Benchmark for perovskite GdNiO3 (Pnma)

Net moment. Measurements give 1.5 μB (saturation moment per atom, powder, in a saturating field, 2 K, magnetization to 14 T). Calculations give 1.598 μB/atom with DFT (PBE), 1.6 μB/atom with r2SCAN meta-GGA, 1.525 μB/atom with DFT (PBEsol), 1.6 μB/atom with HISS, 1.6 μB/atom with PBE+U, 1.6 μB/atom with r2SCAN+U and 1.6 μB/atom with HSE06 hybrid DFT.